DFT results

According to PBE, the (11-20) facet of InAuNiSn [P3m1] (6.3-Å-thick slab) has a density of electronic states g(E) within roughly 0.2 eV on either side of the Fermi level of 0.561 states/eV per atom.
According to PBE+D3(BJ), BiSbI6 [P312] has an electron effective mass m* of 0.38 mₑ.
According to PBEsol, Sc4MgZnO8 [F-43m] has a longitudinal sound velocity vl (polycrystalline) of 8.054 km s⁻¹, a polycrystalline transverse sound velocity of 4.351 km s⁻¹ and a Debye temperature from elastic constants of 634.3 K.
At the PBE level, the (11-20) facet of RbLuSe2 [R-3m] (8.3-Å-thick slab) shows a surface energy σ of 0.44 J/m^2.
At the PBE level, the (11-20) facet of breithauptite (NiSb) [P63/mmc] (7.8-Å-thick slab) shows a work function Φ of 4.51 eV.
According to revPBE, Cs3TlPb4Br12 [Pm] has an electron effective mass m* of 0.66 mₑ.
According to rVV10, a nanosheet of SnBiSbTe4 [R3m] (N = 2 layers) (remark: doubtful) has an ionization potential of 4.97 eV.
At the PBEsol level, hexagonal close-packed Ni shows a lattice parameter a of 2.445 Å, a unit-cell parameter c of 4.021 Å, a density of 9.365 g/cm³, an avg. NN distance rNN of 2.445 Å and a separation of the closest pair of atoms of 2.445 Å. As measured, it has a = 2.5, c = 4.09 Å (α, hcp). As measured, Ni (α) has a density of 8.9 g/cm³ (293 K).
At the PBEsol level, the (010) facet of PbSnS2 [Amm2] (6.2-Å-thick slab) shows an ionization potential of 4.76 eV.
According to PBE, the (001) facet of tetragonal γ-LiAlO2 (9.4-Å-thick slab) has a surface energy σ of 1.58 J/m^2.
According to PBE, calcite CaCO3 has a calculated max. energy gap near EF of 5.148 eV and a calculated energy of the lowest unoccupied state relative to the highest occupied state of 5.148 eV.
According to PBEsol+D3(BJ), Mg2SiGeP4 [I-4] has an energy of mixing ΔE_mix (reference states: MgSiP2 and MgGeP2, both in space group I-42d) of -0.459 meV per atom.
According to HSE06, ScAlO3 [C2/m] has a calculated bandgap of 6.09 eV.
At the r²SCAN level, a (110) film of TiO2 (about 12 Å thick) shows an E_vac − E_CBM of 4.41 eV.
According to PBE, a neutral interstitial hydrogen atom in Ga2PSb [R3m] (28 atoms/cell) has a maximum host-atom displacement of 0.502 Å.
At the MACE-MPA-0+D3(BJ) (machine-learned potential) level, spinel CdIn2O4 [Fd-3m] shows a V/N of 14.2 Å³ per atom. When it is measured, the volume is 13.75 Å³/atom (diffraction).
At the PBE level, the (010) facet of SnSiO4 [Cmmm] (13.0-Å-thick slab) shows an avg. NN distance rNN of 1.864 Å, an extent of the slab's atomic coordinates along the surface normal of 12.24 Å and a separation of the closest pair of atoms of 1.760 Å.
According to r2SCAN+rVV10, a neutral interstitial hydrogen atom in In3AsSb2 [P-3m1] (24-site supercell, all Δμ = 0 relative to the elemental phases) (remark: doubtful: it includes the strain energy of another functional's geometry) has a formation energy of 0.74 eV.
At the PBEsol level, a neutral C vacancy in alpha-Ta2C [P-3m1] (under -1.5% of biaxial strain in the (0001) plane, 27-atom cell) shows an average nearest-neighbor outward relaxation at the defect site of 0.026 Å and a maximum host-atom displacement of 0.034 Å.
At the PW91 level, a nanosheet of Zr2N2ClBr (remark: doubtful) shows an ionization potential of 6.74 eV.
According to PBE+D3(BJ), a lead dopant on an aluminum site in AlIn3S6 [R3] (site fraction 1/4) (remark: doubtful: the moment doesn't fit the electron count, so bands are partly filled on this k-mesh) has a total spin magnetic moment of the cell of 0.736 μ_B and a highest spin moment of any atom of 0.102 μ_B.
At the PBE level, the (100) surface of Hg3S2Se [I-4m2] (8.4 Å film) shows an E_vac − E_CBM of 4.69 eV.
According to LDA, a neutral C vacancy (site 4 of 4) in Si2C3 [I-4m2] (50-atom cell, C-rich) has a formation energy of 3.38 eV.
According to PBEsol, a silicon dopant on an aluminum site (6-fold site) in δ-Al3Ni2 (site fraction 1/18) has a density of electronic states g(E) within roughly 0.4 eV on either side of the Fermi level of 0.269 states/eV per atom.
According to PET-OMAD-S (machine-learned potential), FeB-type TiSi has a V/N of 14.5 Å³ per atom.
According to PBEsol, CoAuSb4 [P2/m] has a formation energy from the elements of -0.16 eV per atom.
According to PBE, a nanosheet of Ga6Te2Se3S has a formation energy from the elements of -0.52 eV per atom.
At the PBE level, a titanium dopant on a sodium site in NaAg2 [Fd-3m] (site fraction 1/8) shows a ΔE_sub of 2.13 eV.
According to LAK, HfNb3N4 [Pm-3m] has a density of electronic states g(E) within roughly 0.4 eV on either side of the Fermi level of 0.440 states/eV per atom.
According to PBEsol, the (11-20) facet of CoNiSi4 [R-3m] (5.7-Å-thick slab) has an avg. NN distance rNN of 2.290 Å, an extent of the slab's atomic coordinates along the surface normal of 3.814 Å and a separation of the closest pair of atoms of 2.272 Å.
At the PBEsol level, a neutral zinc monovacancy (site 2 of 2) in 4H-ZnS (32 atoms/cell) shows an average nearest-neighbor outward relaxation at the defect site of -0.065 Å and a maximum host-atom displacement of 0.114 Å.
According to PBE+D3(BJ), an antimony dopant on a tin site (site 2 of 2) in MoReSn2S8 [Pmm2] (site fraction 1/4) has a ΔE_sub of 0.50 eV.